Calculated properties

formula & symmetry & system & method & remark & result & measured \\
\hline
K₂CN₂ & C2/m, no. 12 & - & RPA@r2SCAN & - & formation energy -0.5 eV/atom & - \\
C₁₀H₆Ga₂F₄N₄ & C2/m, no. 12 & [001] axis strained uniaxially by +3% & HISS & - & calculated smallest direct gap 5.508 eV & - \\
tetragonal HfO₂ & - & [110] axis strained uniaxially by -1.6% & HSE06 & doubtful & hole mass (harmonic mean over directions) 1.118 m_e & - \\
CsK₂InBr₄ & I4/mmm, no. 139 & at a pressure of 2 GPa & r2SCAN-L & - & electron effective mass 0.47 m_e & - \\
CdAl₂O₄ & P2₁/m, no. 11 & ε_biax = -1% in the (001) plane & PET-MAD-S 1.6 (machine-learned potential) & - & energy relative to the unstrained cell 2.119 meV/atom; mean in-plane stress, positive in tension -3.449 GPa & - \\
p-chloranil (C₆Cl₄O₂) & - & - & rVV10 & - & calculated smallest direct gap 1.329 eV & - \\
TiIrGa & P63/mmc & - & r2SCAN & - & volume 15 Å³/atom & - \\
Fe₆PtPdAg₂ & P4mm, no. 99 & - & MACE-MPA-0 (machine-learned potential) & - & shear modulus (Hill average) 56.88 GPa; Young's modulus (Hill average) 150.4 GPa; elastic constant C11 237.1 GPa; elastic constant C12 66.19 GPa; elastic constant C13 123.2 GPa; elastic constant C33 170.1 GPa & - \\
Sc₃GeN₂ & P6₃/mmc, no. 194 & at a pressure of 3 GPa & SCAN+rVV10 & - & density of states within about 0.4 eV of the Fermi level 0.192 states/eV per atom & - \\
La₄BiSe₂S & Fmmm, no. 69 & - & r2SCAN & - & volume 30 Å³/atom & - \\
NbMo3 & Immm & - & HSE06 & - & density of states within about 0.2 eV of the Fermi level 0.382 states/eV per atom & - \\
Ba₂AgSbO₆ & I4/m, no. 87 & - & revTPSS & doubtful: it includes the strain energy of another functional's geometry & formation energy -1.8 eV/atom & - \\
C₄₀H₂₄S₂ & P1̄, no. 2 & at a pressure of 3 GPa & r2SCAN+D3(BJ) & doubtful: the cell isn't fully relaxed & calculated smallest direct gap 0.636 eV & C40H24S2 (P-1): optical gap 1.81 eV (film, UV-vis absorption onset) \\
SrAg₄ & I4/mmm, no. 139 & ε_biax = +1.6% in the (100) plane & vdW-DF3-opt2 & - & density of states within about 0.2 eV of the Fermi level 0.390 states/eV per atom; energy relative to the unstrained cell 0.222 meV/atom; mean in-plane stress, positive in tension 0.113 GPa & - \\
CsKTeF₆ & P312, no. 149 & [0001]–[112̄0] shear strain: +2.4% & r2SCAN & - & onset of strong absorption (10 per μm) 4.652 eV; reflectance at 589 nm 4.683 %; refractive index at 589 nm 1.552; extinction coefficient at 589 nm 0.000; refractive index at 193 nm 1.345; extinction coefficient at 193 nm 0.001 & - \\
Sc4Ag2TlAl & R-3m & - & BEEF-vdW & - & formation energy -0.3 eV/atom & - \\
Cd₅SSeTe₃ & R3m, no. 160 & - & MACE-MPA-0 (machine-learned potential) & - & formation energy -0.5 eV/atom & - \\
VMoNi₈ & P4/m, no. 83 & [100] axis strained uniaxially by -1.6% & r2SCAN+SOC & - & density of states within about 0.2 eV of the Fermi level 1.113 states/eV per atom & - \\
Cd₃Hg₅Se₄Te₄ & R3m, no. 160 & - & PET-OMat-S (machine-learned potential) & - & volume 34 Å³/atom & - \\
Cs2UO2Cl4 & C2/m & +1.5% biaxial strain in the (001) plane & r2SCAN+D4 & - & energy relative to the unstrained cell 0.973 meV/atom; mean in-plane stress, positive in tension 0.344 GPa & - \\
SrGe2I6 & C2/m & +2% biaxial strain in the (001) plane & mBEEF & - & electron effective mass 0.56 m_e & - \\
GeTiO₃ & Pm3̄m, no. 221 & - & PBEsol & - & formation energy -2.0 eV/atom & - \\
Ba₂Cu₂AsSbF₂ & P4mm, no. 99 & ε_biax = -1.2% in the (001) plane & HSE06 & - & calculated band gap 0.0 eV & - \\
CO2 & Cmce & - & PBE0 & - & calculated smallest direct gap 9.834 eV & - \\
Cs2Sc2Bi2S & I4/mmm & - & r2SCAN+rVV10 & - & lattice constant a 4.981 Å; lattice constant c 19.47 Å; density 5.540 g/cm³; mean distance to the nearest neighbour 2.984 Å & - \\
Sr4RhAg3 & R-3m & - & PET-MAD-S 1.6 (machine-learned potential) & - & elastic constant C44 17.26 GPa; Poisson's ratio (Hill average) 0.319; longitudinal speed of sound in a polycrystal 3.233 km/s; transverse speed of sound in a polycrystal 1.667 km/s; elastic Debye temperature 184.0 K & - \\
SrHOF & P6₃mc, no. 186 & - & r2SCAN & - & volume 13 Å³/atom & - \\
C4H14Cl2CoN2O6 & P21/c & - & HISS & - & hole mass (harmonic mean over directions) 2.293 m_e; largest spin moment on one atom 2.728 μB & - \\
Al₇N₂P₂As₃ & Cm, no. 8 & - & N12 & doubtful: it includes the strain energy of another functional's geometry & formation energy -0.4 eV/atom & - \\
Sc2InGa2N5 & P-1 & P-1 order with 44% unlike pairs & GAM & doubtful: it includes the strain energy of another functional's geometry & energy relative to the C2/m order -0.641 meV/atom & - \\
SiS₂ & Pa3̄, no. 205 & - & rev-vdW-DF2 & - & formation energy -0.3 eV/atom & SiS2 (Ibam): formation enthalpy -250 kJ/mol (298 K, thermochemical tables) \\
AuSnBi & R3̄m, no. 166 & - & HSE06 & doubtful: it includes the strain energy of another functional's geometry & formation energy 0.0 eV/atom & - \\